Calculated properties

| Compound | Symmetry | System | Theory | ΔE$_f$ [eV/atom] | experiment |
|---|---|---|---|---|---|
| KTa$_3$SnSb$_4$ | P6/mmm, hexagonal | - | r2SCAN+rVV10 | -0.23 | - |
| CaLu$_2$O$_4$ | Fd-3m, cubic | - | r²SCAN | -3.64 | - |
| Ca$_4$Al$_3$Si$_3$ | P-3m1, trigonal | - | r²SCAN | -0.39 | - |
| Ni2In-type barium hydride | - | - | r²SCAN | -0.62 | BaH2 (Pnma): formation enthalpy = -178.7 kJ/mol (single crystal, 298 K) |
| CaNH (calcium imide) | Pnma, orthorhombic | - | r²SCAN | -0.90 | - |
| LiNb$_2$Se$_4$ | Pnnm, orthorhombic | - | r²SCAN | -1.16 | - |
| KIr$_2$Si$_2$ | I4/mmm, tetragonal | - | r²SCAN | -0.56 | - |
| Mg$_3$Pd$_2$Hg | P4/mmm, tetragonal | - | r²SCAN | -0.56 | - |
| BaB$_2$O$_4$ (barium borate) | Pbcn, orthorhombic | - | r²SCAN | -2.88 | - |
| Mg3Pd | P63cm | - | r²SCAN | -0.42 | - |
| K$_3$Cu$_3$As$_2$ | R-3m, rhombohedral | - | r2SCAN+rVV10 | -0.38 | - |
| Pt$_2$NiGa | P4/mmm, tetragonal | spin polarisation off | r²SCAN | -0.45 | - |
| SrOsO$_5$ | P2$_1$/c, monoclinic | - | r2SCAN+rVV10 | -1.73 | - |
| NaVTeO$_6$ | Ima2, orthorhombic | - | r2SCAN+U | -1.80 | - |
| YZrV$_2$Si$_2$ | P4mm, tetragonal | - | r²SCAN | -0.67 | - |
| UAs (uranium arsenide) | R-3m, rhombohedral | - | r²SCAN | -1.20 | UAs (Fm-3m): formation enthalpy = -234.3 kJ/mol (298.15 K, National Bureau of Standards selected thermochemical value) |
| NaTaTe2 | P21/m | - | r2SCAN+rVV10 | -0.63 | - |
| CsRh4Pb4 | I4/m | - | GGA-PBE | 0.10 | - |
| TiP$_2$S$_6$ | Fdd2, orthorhombic | - | vdW-DF3-opt2 | -0.59 | - |
| ScNiC$_2$ | P4/nmm, tetragonal | - | r²SCAN | -0.37 | - |
| alpha-strontium pyrovanadate | P-1, triclinic | - | PBE0 | -2.91 | - |
| KPt$_2$Ge$_2$ | I4/mmm, tetragonal | - | GGA-PBE | -0.44 | - |
| Li$_2$SeO$_4$·H$_2$O | P2$_1$, monoclinic | - | r²SCAN | -1.41 | formation enthalpy = -1419 kJ/mol for Li2H2SeO5 (298.15 K, National Bureau of Standards evaluation of thermochemical measurements) |
| YPt$_2$ | Fd-3m, cubic | - | GGA-PBEsol | -1.10 | - |
| GdRhSi$_3$ | I4mm, tetragonal | - | r²SCAN | -0.80 | - |
| Li11Ir7Pt4Ga22 | R-3m | - | r²SCAN | -0.53 | - |
| BaLaSi | P4/nmm | - | GGA-PBE | -0.38 | - |
| Ba$_2$CuFeO$_5$ | Pmmm, orthorhombic | - | r2SCAN+U | -2.07 | - |
| c-sodium thioantimonate | - | - | r²SCAN | -0.94 | - |
| SbOCl (antimony(III) oxychloride) | P4/nmm, tetragonal | - | r2SCAN+D4 | -1.28 | SbOCl (monoclinic, P21/c): formation enthalpy = -380.7 kJ/mol (298 K) |
| Tl$_2$SiP$_2$ | Ibam, orthorhombic | - | r2SCAN+rVV10 | -0.02 | - |
| ThAgAu$_2$ | Pmmn, orthorhombic | - | r²SCAN | -0.56 | - |